First-principles data

| crystal | space group | measured | functional | remark | ΔE_f [eV per atom] |
|---|---|---|---|---|---|
| WNbGeSi₃ | Cm | - | DFT-PBE | - | -0.32 |
| wurtzite AlN | P63mc | formation enthalpy -318 kJ/mol (298 K, Kubaschewski thermochemical tables) | DFT-PBE | doubtful: it includes the strain energy of another functional's geometry | -1.53 |
| CrYAsS | P4/nmm | - | DFT-PBEsol | - | -0.93 |
| Mo₃WSe₆Te₂ | P3m1 | - | DFT-PBE | doubtful: it includes the strain energy of another functional's geometry | -0.50 |
| GaB2N2Sb | P3m1 | - | LAK | doubtful: it includes the strain energy of another functional's geometry | 0.36 |
| Ge7Sn3 | Imm2 | - | SevenNet-l3i5 (machine-learned potential) | - | 0.02 |
| Al₂InAs₃ | I-4m2 | - | DFT-PBE | doubtful: it includes the strain energy of another functional's geometry | -0.39 |
| HfVO4 | Pc | - | RPBE | doubtful: it includes the strain energy of another functional's geometry | -2.89 |
| MgSr₂B₂S₆ | C2/m | - | SevenNet-l3i5 (machine-learned potential) | - | -1.24 |
| GaTlCo₄O₇ | P6₃/mmc | - | PBE+U | - | -1.43 |
| InBiSb₂Te₆ | R3m | - | r²SCAN+rVV10 | doubtful: it includes the strain energy of another functional's geometry | -0.23 |
| GaIn₂Sb₂As | Cm | - | DFT (LDA) | doubtful: it includes the strain energy of another functional's geometry | -0.11 |
| RuVLa₂O₆ | P4/mmm | - | DFT (LDA) | not the ground state; doubtful | -2.88 |
| LiNaSO₄ | P6₃ | - | AM05 | doubtful: it includes the strain energy of another functional's geometry | -1.84 |
| SrAgSi3 | I4mm | - | PET-MAD-S 1.6 (machine-learned potential) | - | -0.18 |
| tongbaite (Cr₃C₂) | - | formation enthalpy -85.4 kJ/mol (298 K) | DFT (LDA) | doubtful: it includes the strain energy of another functional's geometry | -0.17 |